DFT results

crystal  space group  system  experiment  method  computed band gap [eV]
Zr<sub>5</sub>Te  No. 65  pressure: 8 GPa  -  optB88-vdW  0.00
Al<sub>5</sub>PSb<sub>4</sub>  No. 160  pressure: 4.5 GPa  -  HSE03  0.89
GaAlN2  P-4m2  +0.8% biaxial strain in the (001) plane  -  DFT-HSE06  4.07
Cu<sub>2</sub>MgSiSe<sub>2</sub>Te<sub>2</sub>  No. 5  -  -  evGW0@r2SCAN  1.53
Zr<sub>2</sub>CN  No. 99  -  -  DFT-r2SCAN  0.00
Re3FeB4  Pm  -  -  DFT-HSE06  0.00
Ba<sub>4</sub>CaTe<sub>5</sub>  No. 166  -  -  TASK  2.87
AgMg<sub>2</sub>InO<sub>4</sub>  No. 121  -  -  DFT-PBEsol  0.37
Ge2SnS2Te  P3m1  -  -  HSEsol+SOC  0.40
Mg<sub>2</sub>Cd<sub>4</sub>S<sub>3</sub>Se<sub>3</sub>  No. 156  +1% isotropic strain within the (0001) plane  -  r2SCAN+D3(BJ)-ATM  1.60
AgCuIn2Se4  I-4  at 4 GPa  AgCuIn2Se4 (alloy, I-42d): band gap = 1.09 eV (film, 300 K, optical transmission)  DFT-r2SCAN  0.25
LiYPdGe  No. 216  lattice parameters set to LiYPdSn values  -  HSE12s  0.30
L12-ordered Fe<sub>3</sub>Pt  -  -  -  PBEsol+DMFT  0.00
TlScCdF6  P312  -  -  r2SCANh  5.63
Pd5Sn7  I4mm  -3% uniaxial strain along [100]  -  optB88-vdW  0.00
Hf3TiIr4  Imm2  -1.5% biaxial strain in the (100) plane, other dimensions held  -  DFT-PBEsol  0.00
Ti<sub>5</sub>In  No. 189  -0.5% isotropic strain within the (0001) plane  -  MGGAC  0.00
Hf2MoPt  Fm-3m  -  -  sX-LDA  0.00
Au<sub>2</sub>ZnSiSe<sub>4</sub>  No. 82  -  -  DFT-HSE06  0.84
Mg<sub>2</sub>Sn (magnesium stannide)  No. 194  lattice parameters set to Mg<sub>2</sub>Ga values  unstrained Mg2Sn (antifluorite, Fm-3m): band gap = 0.35 eV  DFT (LDA)  0.00
CdBi<sub>3</sub>N  No. 221  -  -  AM05  0.00
GaAlNSb  No. 31  -  -  DFT-HSE06  0.00
Y<sub>2</sub>PtTe  No. 166  -  -  r2SCAN+SOC  0.00
GeSi<sub>5</sub>  No. 12  lattice parameters set to SnSi<sub>5</sub> values  -  DFT-HSE06  1.18
CMoN₃Zr₃  No. 38  -  -  DFT-r2SCAN  0.00
BaSr2ZnSi2O8  P-3m1  -2.25% biaxial strain in the (11-20) plane  -  DD-r2SCANH  8.27
Ti<sub>3</sub>Ru  No. 223  -  -  rMS-RPBEl  0.00
Fe2CoNi3  P2/m  -  -  DFT-r2SCAN  0.00
Zn<sub>2</sub>CdGe<sub>3</sub>As<sub>6</sub>  No. 5  -  -  optB88-vdW  0.00
Li<sub>2</sub>In<sub>2</sub>TeSe<sub>3</sub>  No. 5  -  -  DFT-HSE06  2.38
GeSbSe3  R-3  +1% uniaxial strain along [1-100], other dimensions held  -  HSE06+D3(BJ)  0.37
Al<sub>6</sub>P<sub>3</sub>As<sub>2</sub>Sb  No. 115  -  -  DFT-r2SCAN  0.94